As3 Ga2 In2 P1 (space group Cm); r2SCAN+rVV10; calculated Eg: 0.4 eV
Ga2TeSe (space group R3m), sheet, 1 layer; PET-OMat-S+D3(BJ) (machine-learned potential); cleaving energy: 0.3 J m⁻²
Al1 Cs1 S2 (space group C2/c); DFT-PBEsol; vt (polycrystal): 1.665 km/s; θD from elastic constants: 177.9 K
Co2 Fe1, (001)-cut slab, approximately 8 Å in thickness, {0001}-oriented with respect to the parent hexagonal axes; DFT-PBEsol; a: 2.444 angstrom; b-axis length: 12.88 angstrom; average nearest-neighbor distance: 2.404 angstrom; distance between the outermost atomic planes: 6.309 angstrom
Mo2 S5 Te3 W2 (space group Cm); PBE+D3(BJ) (remark: doubtful); electron effective mass m*: 0.63 m_0
Pt1 S4 Sn1 (space group P2/m); PBE+D3(BJ); bulk modulus K: 45 GPa
Cd1 Se1 Te1 Zn1 (space group P3m1), bismuth dopant on a cadmium site (BiCd) (next to 4 Te), 1 out of 8; BLYP (remark: doubtful: the moment doesn't fit the electron count, so bands are partly filled on this k-mesh); total magnetization of the cell: 0.676 μ_B; maximum spin magnetic moment on a single atom: 0.171 μ_B
β-PbO, freestanding sheet, 2 monolayers; GLLB-SC (remark: doubtful: the result may have an error that comes from the set-up or the analysis); electron effective mass m*: 0.43 m_0
HfTiSi2 (space group P21/m), (010) surface, 7.4 Å film; DFT-PBE; WF: 3.5 eV
F4 Hg1 Mg1 (space group Cmmm), neutral lithium interstitial (Li_i), biaxial ε∥ = -0.8% on (100) ≡ {110}_tet, 24 atoms/cell, μi from the pure elements; PBE+D3(BJ) (remark: doubtful: it includes the strain energy of another functional's geometry); defect formation energy: -3.0 eV
P1 Sn1 Sr1 (space group P4/nmm), (100) surface, 6.5-Å-thick slab; PW91; WF: 3.0 eV
Cd3ZnSe2Te2 (space group Cm), (010) surface, 8.9 Å film; rSCAN; electron affinity χ: 4.0 eV
Al1 In2 N4 Sc1, (010)-cut slab, ≈8-Å-thick layer with the outermost N substituted by Sb, indices in the ordered crystal's lattice basis; DFT-PBE; E_vac − E_VBM: 5.3 eV
As4 Ga2 In3 P1 (space group Cm), neutral vacancy on the arsenic sublattice (VAs) (site 2 of 4), 30-site supercell, all Δμ = 0 relative to the elemental phases; MACE-MPA-0 (machine-learned potential); defect formation energy: 2.6 eV
R8 Si (space group R-3), (10-11) surface, 15.1 Å film, hydrogen-capped; DFT (LDA) (remark: doubtful: it includes the strain energy of another functional's geometry); surface formation energy with respect to the bulk and H2 molecules: -0.043 J m⁻²
CsHgSbSe3 (space group Cmc21); LAK (remark: doubtful: it includes the strain energy of another functional's geometry); formation energy: -0.4 eV per atom
In3PAs2 (space group P3m1), (11-20) surface, 8.5 Å film; DFT-HSE06; E_vac − E_VBM: 5.4 eV
Al1 As3 Ga1 In1 (space group P3m1), (11-20) surface, 6.2-Å-thick slab; DFT-PBEsol; E_vac − E_VBM: 5.1 eV
NaSnP (space group Cmc21), Ge substituting for P, under +1% of biaxial strain in the (10-10) plane (on the ordered crystal's own axes), 1 in 8; SCAN (remark: doubtful: it includes the strain energy of another functional's geometry); substitutional energy: 1.3 eV
Co4Ni2PtCu5 (space group Pmm2); DFT-PBE; mean nearest-neighbour (NN) distance of platinum for a coordination number of 12: 2.615 angstrom
N1 Y1 (space group Fm-3m), (001) surface, 9.6-Å-thick slab; DFT (LDA); average nearest-neighbor distance: 2.305 angstrom; separation of the film's two opposite outermost atomic planes: 7.103 angstrom; closest atom–atom distance: 2.294 angstrom
Pt, neutral nitrogen interstitial (N_i), 27-site supercell; DFT-r2SCAN (remark: doubtful); density of electronic states g(E) within roughly 0.4 eV on either side of the Fermi level: 1.270 states/eV per atom
bronze-phase TiO2, (100) surface, 5.8-Å-thick slab; DFT (LDA); E_vac − E_VBM: 8.3 eV; vs experiment: TiO2 (phase not stated): ionisation energy = 7.3 eV
C1 Cs1 N1 (space group Amm2), (010) surface, 17.2-Å-thick slab; r2SCAN+D4; electron affinity χ: 1.3 eV
Sb2SSeTe (space group R3m), sheet, 1 layer; r2SCAN+rVV10; calculated Eg: 1.2 eV
Hf1 O2 (space group P42/nmc), (100) surface, 5.4-Å-thick slab; PBE+rVV10L; E_vac − E_VBM: 4.8 eV
W2MoGeSi5 (space group Fmm2); DFT (LDA); volume per atom: 13 Å³ per atom
Na1 O2, (010)-cut slab, ≈8 Å thick, O → N substitution at the outermost O sites; DFT-r2SCAN; density of electronic states g(E) within roughly 0.2 eV on either side of the Fermi level: 1.014 states/eV per atom
CuNbO3 (space group R-3c); DFT-PBEsol; a: 5.153 angstrom; cell length c: 14.22 angstrom; calculated density: 6.231 g cm⁻³; average nearest-neighbor distance: 1.973 angstrom; closest atom–atom distance: 1.966 angstrom
B1 N1 (space group Fmm2), freestanding sheet, 1-layer; PBE0@PBE; calculated smallest valence-to-conduction band gap at the same k-point: 6.856 eV; vs experiment: B1 N1 (hexagonal (layered), P63/mmc): smallest direct gap = 6.42 eV (film, 300 K, photocurrent excitation spectroscopy)
Nb2W (space group Fmmm); DFT-PBEsol; a: 3.210 angstrom; b-axis length: 4.560 angstrom; cell length c: 13.73 angstrom; calculated density: 12.21 g cm⁻³; average nearest-neighbor distance: 2.759 angstrom; closest atom–atom distance: 2.759 angstrom
Ge3 Mg2 Sb1 Y4 (space group Amm2); PET-MAD-S 1.6 (machine-learned potential); volume per atom: 23 Å³ per atom